Experimentally, In2BP3O12 (P63/m) has a = 8.17, c = 7.737 Å (293 K, diffraction). Within r²SCAN, In2BP3O12 in P63/m is found to have a lattice constant a of 8.200 Å and a lattice constant c of 7.798 Å.